First-principles data

B19 MoIr / DFT-PBEsol / length of lattice vector a: 4.4115 angstrom / cell length b: 2.7468 angstrom / lattice parameter c: 4.7935 angstrom; vs measured: a = 4.429, b = 2.752, c = 4.804 Å (polycrystal, X-ray powder diffraction, on the paper's own axes)
amorphous In-Ga-Zn oxide (In:Ga:Zn = 2:1:1), O atom (bonded to 1 In, 2 Ga and 1 Zn; to 2 In and 2 Ga without the defect; 3.55 Å from the defect) at interstitial H (charge -1; as a hydroxyl; nearest metals Ga at 2.4 Å, Ga at 2.7 Å, In at 2.7 Å, Ga at 2.8 Å and Ga at 3.1 Å) / LAK on r2SCAN geometries (remark: such values missed their lab check; a learned potential made the glass; the structure isn't a minimum in HSE06; it may ionize in a larger cell; metals trap two of the electrons, and in HSE06 such forms are almost never as stable as charge +1; the sign means little, as η is near 1) / NQCC C_Q for ¹⁷O: 3.63 MHz
lone molybdenum atom on iridium (111) carrying 25% of a monolayer of iodine / r2SCAN+rVV10 (remark: not checked against measurements; the adatom is metastable, as it's lower once it enters or rearranges the surface; the slab's magnetism may be an artefact; the added element's arrangement is assumed) / minimum activation energy for surface diffusion by hopping: 0.604 eV
gaseous RhCl3, name: rhodium trichloride / binary-encounter-Bethe (BEB) theory on Hartree-Fock orbitals with an ωB97M-V threshold (remark: not checked against measurements; Hartree-Fock's electronic state may differ from DFT's; a ground state's spin is unsure) / total EI cross section (12 eV): 0.390 Å² / total EI cross section (15 eV): 1.80 Å² / total EI cross section (20 eV): 5.03 Å² / total EI cross section (30 eV): 9.36 Å² / total EI cross section (50 eV): 13.0 Å² / total EI cross section (70 eV): 13.7 Å²
O<sub>2</sub>/Cu(111), clean surface, not dissociated, surface concentration 1.14E14 cm-2 / rev-vdW-DF2 / shortest bond from adsorbate O to surface Cu: 1.92 angstrom
single N<sub>2</sub> molecule in an interstitial position in low-density (4.75 g/cm³) amorphous InGaZnO<sub>4</sub>, ε<sub>F</sub> at the CBM, chemical potential taken from N<sub>2</sub> gas / DFT-HSE06 (remark: a learned potential made the glass; not checked against measurements; without dispersion) / site-to-site standard deviation of the formation energy E<sub>f</sub> in the 0 charge state (sites beside voids): 0.05 eV
F/AlN(0001) at θ = 0.75 F per surface Al, surface Al atom (bonded to F and 3 N; 1.7 Å below the adsorbate-free surface's top heavy atom) beside reacted AlMe2Cl (split into C2H6Al (on Al and F) and Cl (on Al)), adsorbate coverage of 1.00 per nm² / r2SCAN ΔSCF on r2SCAN+rVV10 geometries (remark: its lab check passed, but had no case like this; the slab has an unscreened polarization field; other products may be lower) / Al 2p3/2 final-state shift vs. the substrate line: 0.42 eV
wurtzite GaN with Zn on 8.33% of the cation sites and Hf on 8.33% of the cation sites, stress-free, one quasi-random Ga40Zn4Hf4N48 cell, lowest unconstrained path found for polarization reversal in 48 formula units / HSE06 on r2SCAN+rVV10 geometries (remark: not checked against measurements) / switching barrier E<sub>b</sub>: 93.0 meV per formula unit
amorphous indium-zinc oxide (1:3 In:Zn), Zn atom (bonded to 4 O; 3.81 Å from the defect) at an O vacancy holding one H (charge +1; as H on metal; the missing O was bonded to 1 In and 3 Zn; nearest metals Zn at 1.9 Å, In at 2.1 Å, Zn at 2.3 Å, Zn at 2.8 Å and Zn at 3.2 Å) / DFT-r2SCAN (remark: not checked against measurements; a learned potential made the glass; without the cell's charged background, about 0.2 eV higher per unit of positive charge; with the core hole its sign may differ) / initial-state chemical shift of the Zn 1s binding energy from its mean in the defect-free film: 0.70 eV / initial-state ΔBE(Zn 1s) vs. the same atom without the defect: 0.11 eV
gas-phase dissociative ionization e⁻ + Mo(cod)(CO)2 → Mo(cod)(CO) + CO⁺ + 2 e⁻, cod: 1,5-cyclooctadiene / B2GP-PLYP-D3(BJ)//ωB97X-D3(BJ) (remark: not checked against measurements) / thermochemical onset at 0 K: 16.09 eV
peroxy linkage formed by self-trapped holes (charge state +2) in an amorphous oxide of Ga and Zn in the atomic ratio 1:5, on atoms within a few Å of an O site at the VBM, initial O–Zn bond lengths 1.89, 1.90 and 1.92 Å, E<sub>F</sub> at the CBM, relative to the pristine film / DFT-r2SCAN (remark: a learned potential made the glass; not checked against measurements, and a related check on crystals missed; one site in one model; the holes would rather be in the valence band) / ΔE<sub>f</sub> (charge +2): 3.29 eV
5-atom Mo nanocluster on a single-layer 1T-HfS<sub>2</sub> nanosheet, lowest-energy structure found, unreacted with the surface / rev-vdW-DF2 (remark: the same calculation in r2SCAN+rVV10 missed its lab check; rests on an intact structure that is metastable against reacting with the surface) / energy released per atom when isolated adatoms aggregate into the cluster (positive if exothermic): 0.40 eV / energy to remove one atom from the cluster as an isolated adatom: 0.30 eV / E/atom above the bulk metal: 2.27 eV / E<sub>bind</sub> per atom, free-atom reference (positive = stable): 4.49 eV / splitting energy into 3-atom + 2-atom adsorbed clusters: 2.45 eV
gaseous CoOBr2, name: dibromooxocobalt / ωB97M-V//ωB97X-D3(BJ) (remark: spin-contaminated) / cation relaxation energy (E<sub>rearranged</sub> − E<sub>neutral</sub> geometry): -1.71 eV
NiSi2 [Fm-3m], Al on Ni's site / DFT-PBEsol (remark: not checked against measurements) / trace of the relaxation volume tensor: 12.6 Å³ / slope of the defect formation energy versus biaxial strain in the (001) plane (tensile positive): -72 meV/% / strain derivative of the defect formation energy under uniaxial tension along [100]: -21 meV/%
clean NiSi(010) surface (indexed in Pnma with b as the shortest axis), Co atom (bonded to 4 C, and to 2 Si and 2 Ni of the surface) of intact adsorbed CoCp(CO)2, adsorbate coverage of 0.89 per nm² / r2SCAN ΔSCF on r2SCAN+rVV10 geometries (remark: its lab check passed, but had no case like this; the thin slab distorts; the surface is metastable, as it has a lower form; partly dissociated, with a bond stretched by over 18%; its calibration, in a metal, may not carry over; a bond of the surface opens; less sure for a transition metal in a compound) / Co 2p3/2 core-electron binding energy (CEBE) from E<sub>F</sub> on a scale anchored to one measured line: 778.81 eV
vacancy-compensated Zn-doped Pca2₁ ZrO<sub>2</sub>, Zn on 6.25% of cation sites and vacancies on 3.12% of O sites, cell and ions relaxed to zero stress, single Zr<sub>30</sub>Zn<sub>2</sub>O<sub>62</sub> SQS cell, single-domain state, 1 along the long axis, 3 along P measured from the fluorite phase / DFT-HSE06 (remark: not checked against measurements) / e33 piezoelectric coefficient: -0.88 C/m2 / e31 piezoelectric coefficient: -1.41 C/m2 / e32 piezoelectric coefficient: -1.48 C/m2 / e15 piezoelectric coefficient: -0.12 C/m2 / e24 piezoelectric coefficient: 0.71 C/m2